First-principles data

formula, symmetry, case, functional, remark, result, measured
Nb7Rh6, R-3m, -, SevenNet-0 (machine-learned potential), -, "second-order elastic constant C44 24.11 GPa; isotropic Poisson ratio (VRH) 0.420; aggregate compressional wave velocity VP 5.010 km/s; speed of sound (shear waves, polycrystal) 1.865 km/s; θD from the mean sound velocity 247.6 K", -
TaNb7, I4/mmm, -, GFN1-xTB (tight binding), -, "second-order elastic constant C44 48.16 GPa; isotropic Poisson ratio (VRH) 0.333; aggregate compressional wave velocity VP 4.275 km/s; speed of sound (shear waves, polycrystal) 2.138 km/s; θD from the mean sound velocity 268.7 K", -
GaNi2Al, Fm-3m, -, DFT-LDA, -, second-order elastic constant C44 120.3 GPa; isotropic Poisson ratio (VRH) 0.340, -
Cs2Ba2AsSb, P4mm, -, SevenNet-0 (machine-learned potential), doubtful: it relaxed to a cell whose proportions differ from the given one's by over 8%, "second-order elastic constant C44 6.36 GPa; isotropic Poisson ratio (VRH) 0.299; aggregate compressional wave velocity VP 2.431 km/s; speed of sound (shear waves, polycrystal) 1.301 km/s; θD from the mean sound velocity 117.6 K", -
Ag5Zn4Al, P4/mmm, -, PET-OMAD-S (machine-learned potential), -, second-order elastic constant C44 58.23 GPa; isotropic Poisson ratio (VRH) 0.410, -
MgCdTe2, P-4m2, -, MACE-MPA-0 (machine-learned potential), -, "second-order elastic constant C44 16.98 GPa; isotropic Poisson ratio (VRH) 0.338; aggregate compressional wave velocity VP 3.276 km/s; speed of sound (shear waves, polycrystal) 1.619 km/s; θD from the mean sound velocity 164.4 K", -
SrCuBr4, I4/mcm, -, SevenNet-0 (machine-learned potential), -, "second-order elastic constant C44 2.78 GPa; isotropic Poisson ratio (VRH) 0.390; aggregate compressional wave velocity VP 2.817 km/s; speed of sound (shear waves, polycrystal) 1.198 km/s; θD from the mean sound velocity 129.1 K", -
beta-cristobalite-type GeO2, I-42d, -, MACE-MPA-0 (machine-learned potential), -, "second-order elastic constant C44 18.33 GPa; isotropic Poisson ratio (VRH) 0.204; aggregate compressional wave velocity VP 3.926 km/s; speed of sound (shear waves, polycrystal) 2.395 km/s; θD from the mean sound velocity 305.7 K", "GeO2 (amorphous): Poisson's ratio 0.192, Debye temperature 309 K (low-temperature limit); GeO2 (rutile, P42/mnm): longitudinal speed of sound 8.56 km/s (298 K), transverse speed of sound 4.85 km/s (polycrystal)"
BaBi2S6, P-31m, -, GGA-PBEsol, -, "second-order elastic constant C44 11.41 GPa; isotropic Poisson ratio (VRH) 0.404; aggregate compressional wave velocity VP 3.045 km/s; speed of sound (shear waves, polycrystal) 1.220 km/s; θD from the mean sound velocity 133.6 K", -
Ga4C2SSe, I-4, -, PET-OMat-S+D3(BJ) (machine-learned potential), -, "second-order elastic constant C44 89.06 GPa; isotropic Poisson ratio (VRH) 0.239; aggregate compressional wave velocity VP 5.977 km/s; speed of sound (shear waves, polycrystal) 3.502 km/s; θD from the mean sound velocity 455.2 K", -
RbYIn2I6, R3, -, SevenNet-l3i5 (machine-learned potential), doubtful: it relaxed to a cell whose proportions differ from the given one's by over 8%, "second-order elastic constant C44 3.74 GPa; isotropic Poisson ratio (VRH) 0.330; aggregate compressional wave velocity VP 1.463 km/s; speed of sound (shear waves, polycrystal) 0.737 km/s; θD from the mean sound velocity 64.50 K", -
Sr2PdLi, P4/mmm, -, PET-MAD-S 1.6 (machine-learned potential), -, "second-order elastic constant C44 11.50 GPa; isotropic Poisson ratio (VRH) 0.280; aggregate compressional wave velocity VP 3.144 km/s; speed of sound (shear waves, polycrystal) 1.739 km/s; θD from the mean sound velocity 184.9 K", -
MgHg3STe3, R3m, -, PET-OMat-S (machine-learned potential), -, "second-order elastic constant C44 11.07 GPa; isotropic Poisson ratio (VRH) 0.342; aggregate compressional wave velocity VP 2.873 km/s; speed of sound (shear waves, polycrystal) 1.406 km/s; θD from the mean sound velocity 145.5 K", -
NbCo2Al, P4/mmm, -, PET-OMat-S (machine-learned potential), -, "second-order elastic constant C44 100.3 GPa; isotropic Poisson ratio (VRH) 0.304; aggregate compressional wave velocity VP 6.233 km/s; speed of sound (shear waves, polycrystal) 3.308 km/s; θD from the mean sound velocity 469.0 K", -
InTi4NiSe8, F-43m, on the lattice of InCr4NiSe8, GGA-PBEsol, -, "second-order elastic constant C44 33.17 GPa; maximum local spin moment 0.358 μ_B; isotropic Poisson ratio (VRH) 0.377; aggregate compressional wave velocity VP 4.884 km/s; speed of sound (shear waves, polycrystal) 2.167 km/s; θD from the mean sound velocity 267.4 K", -
SrZrSeO6, P312, -, PET-OMat-S (machine-learned potential), -, "second-order elastic constant C44 35.75 GPa; isotropic Poisson ratio (VRH) 0.291; aggregate compressional wave velocity VP 5.720 km/s; speed of sound (shear waves, polycrystal) 3.107 km/s; θD from the mean sound velocity 424.0 K", -
MgCd5S3Te3, P3m1, -, GGA-PBEsol, -, "second-order elastic constant C44 11.52 GPa; isotropic Poisson ratio (VRH) 0.368; aggregate compressional wave velocity VP 3.597 km/s; speed of sound (shear waves, polycrystal) 1.641 km/s; θD from the mean sound velocity 179.1 K", -
YLiO2, P6_3/mmc, -, MACE-MPA-0 (machine-learned potential), -, second-order elastic constant C44 2.45 GPa; isotropic Poisson ratio (VRH) 0.385, -
CaBi2O6, P-31m, -, MACE-MPA-0 (machine-learned potential), -, "second-order elastic constant C44 32.35 GPa; isotropic Poisson ratio (VRH) 0.306; aggregate compressional wave velocity VP 4.393 km/s; speed of sound (shear waves, polycrystal) 2.321 km/s; θD from the mean sound velocity 310.5 K", -
ScPd6Sn2, P-62m, -, PET-MAD-S 1.6 (machine-learned potential), -, "second-order elastic constant C44 42.91 GPa; isotropic Poisson ratio (VRH) 0.360; aggregate compressional wave velocity VP 4.164 km/s; speed of sound (shear waves, polycrystal) 1.948 km/s; θD from the mean sound velocity 254.4 K", -
CaCrF6, R-3, -, r2SCAN meta-GGA, -, "second-order elastic constant C44 31.16 GPa; maximum local spin moment 1.724 μ_B; isotropic Poisson ratio (VRH) 0.031; aggregate compressional wave velocity VP 3.317 km/s; speed of sound (shear waves, polycrystal) 2.307 km/s; θD from the mean sound velocity 307.5 K", -
HfTiAsB, P63mc, -, PET-MAD-S 1.6 (machine-learned potential), -, "second-order elastic constant C44 138.1 GPa; isotropic Poisson ratio (VRH) 0.212; aggregate compressional wave velocity VP 5.890 km/s; speed of sound (shear waves, polycrystal) 3.560 km/s; θD from the mean sound velocity 469.6 K", -
Ru2RhCo4Ni, P4/mmm, -, MACE-MPA-0 (machine-learned potential), -, "second-order elastic constant C44 157.1 GPa; isotropic Poisson ratio (VRH) 0.262; aggregate compressional wave velocity VP 6.236 km/s; speed of sound (shear waves, polycrystal) 3.540 km/s; θD from the mean sound velocity 508.7 K", -
L12 Ni3Ge, Pm-3m, -, GGA-PBEsol, -, "second-order elastic constant C44 121.2 GPa; isotropic Poisson ratio (VRH) 0.303; aggregate compressional wave velocity VP 6.084 km/s; speed of sound (shear waves, polycrystal) 3.234 km/s; θD from the mean sound velocity 484.4 K", C44 103 GPa (single crystal)